Simulation summary

1. SrPbMg2O2S2 [P3m1]: r²SCAN+rVV10 min. optical phonon freq. at Γ (imag. as negative) 45.76 cm⁻¹
2. trigonal Zr2VMo3N6 [#149]: MGGAC N(E) within ~0.4 eV of EF 0.351 states/eV per atom
3. tetragonal NaTbO2 [#141], -1% equibiaxial strain in (001): HISS theoretical bandgap 5.77 eV
4. WTi5C3N3 [P4mm], on the lattice of HfTi5C3N3: DFT-HSE06 N(E) within ~0.4 eV of EF 0.260 states/eV per atom
5. cubic YScF6 [#225]: DFT-HSE06 (remark: doubtful: it includes the strain energy of another functional's geometry) formation enthalpy -4.28 eV per atom
6. BeZn2CdSe4 [P-42m]: MGGAC theoretical bandgap 2.78 eV
7. chalcopyrite cadmium silicon arsenide: r²SCAN+D3(BJ) theoretical bandgap 1.08 eV [experimental value: band gap 1.6 eV (chalcopyrite, 298 K)]
8. Hg7S3SeTe3 [R3m]: DFT-r2SCAN min. optical phonon freq. at Γ (imag. as negative) 11.74 cm⁻¹
9. tetragonal HfAu4 [#87], +1% [001] uniaxial strain, lateral dimensions fixed: DFT-r2SCAN theoretical bandgap 0.00 eV
10. tetragonal TiMoNi [#107]: DFT-r2SCAN basal-plane resistivity due to electron-phonon scattering at 300 K 32.39 uOhm cm, phonon-limited electrical resistivity ρc at 300 K 33.39 uOhm cm, λe-ph 0.490, electron mean free path (EMFP) at 300 K 4.674 nm
11. tetragonal Ag2Ir5 [#139]: DFT-PBEsol elastic modulus C33 337.3 GPa, elastic modulus C44 116.7 GPa, Hill-averaged Poisson ratio 0.288, longitudinal wave speed cL in a polycrystal 4.759 km s⁻¹, aggregate shear-wave velocity VS 2.598 km s⁻¹, ΘD (elastic) 351.8 K
12. tetragonal ZrNbSn2Sb2 [#99]: r²SCAN+SOC N(E) within ~0.2 eV of EF 0.298 states/eV per atom
13. K2NiF4-type C2S [#139], +1% equibiaxial strain in (100): DFT-HSE06 c 11.77 angstrom, ρ_calc 3.805 g/cm³, mean distance to the closest neighbouring atom 1.955 angstrom, shortest O–neighbor distance in the first coordination shell 1.772 angstrom, maximum first-shell bond length around oxygen 1.813 angstrom, relative change in the (100) interplanar spacing -0.695 % [experimental value: unstrained Ca2SiO4 (I4/mmm): a = 3.564, c = 11.66 Å (powder); unstrained Ca2SiO4 (β, larnite, P21/c): density 3.338 g/cm³ (X-ray density)]
14. orthorhombic CdZn4Se4Te [#44]: DFT-PBEsol formation enthalpy -0.58 eV per atom
15. orthorhombic VAu2 [#71]: DFT-r2SCAN (remark: not the ground state; doubtful: it relaxed to a cell whose proportions differ from the given one's by over 8%) min. optical phonon freq. at Γ (imag. as negative) 111.9 cm⁻¹
16. hexagonal CsScS2 [#194], -1.5% uniaxial strain parallel to [1-100]: rVV10 strain energy Es 1.339 meV/atom, σ (uniaxial, tension positive) -1.101 GPa
17. orthorhombic NbTaW [#74]: DFT-HSE06 V/N 18.0 Å3/atom
18. Ti6PdAs2 [P-62m]: PET-OMat-S (machine-learned potential) (remark: without LO-TO splitting) highest Γ-point phonon frequency 291 cm⁻¹
19. MoTi3N4 [Pmmm]: MACE-MPA-0 (machine-learned potential) V/N 9.6 Å3/atom
20. Cs2AlH5 [P4/mmm]: HSE12 V/N 19.7 Å3/atom
21. cubic Li2PdIn [#216]: r²SCAN+rVV10 V/N 15.9 Å3/atom
22. monoclinic RbAgZnS2 [#15]: DFT-PBEsol (remark: doubtful) static k value 13.5
23. Ti3Pd [Pm-3n]: MS2 (remark: doubtful: it includes the strain energy of another functional's geometry) formation enthalpy -0.34 eV per atom
24. tetragonal Hf2NbBi [#123]: AM05 N(E) within ~0.2 eV of EF 0.635 states/eV per atom, average vF 4.535 10⁵ m/s, Voigt–Reuss–Hill shear modulus 62.14 GPa, aggregate Young's modulus Y (VRH) 160.1 GPa, elastic modulus C11 203.4 GPa, elastic modulus C12 102.4 GPa
25. rhombohedral LiFeF6 [#148], in the LiOsF6 lattice: DFT-HSE06 total magnetic moment per atom 0.38 μB/atom
26. ScAl4Sb5 [I-4]: DFT-PBEsol V/N 30.3 Å3/atom
27. monoclinic Ca2PbBr6 [#12]: HSE06+D3(BJ) theoretical minimum direct energy gap 4.304 eV, Voigt–Reuss–Hill shear modulus 8.94 GPa, aggregate Young's modulus Y (VRH) 23.16 GPa, Hill-averaged Poisson ratio 0.295
28. cubic PdMgSn [#216]: HSE03 theoretical bandgap 0.00 eV
29. tetragonal Mg2Zr2Au2AgZn [#115]: DFT-r2SCAN V/N 18.4 Å3/atom
30. monoclinic Sr2CaB2O6 [#12]: r²SCAN+D4 maximum phonon frequency at Γ (simulation cell) 1269 cm⁻¹
31. monoclinic Ca2In4Si3Ge [#8]: PET-MAD-S 1.6 (machine-learned potential) aggregate shear-wave velocity VS 2.530 km s⁻¹, ΘD (elastic) 287.4 K
32. tetragonal VW2 [#139], under +4.5% shear between [001] and [110]: DFT-HSE06 min. optical phonon freq. at Γ (imag. as negative) 160.6 cm⁻¹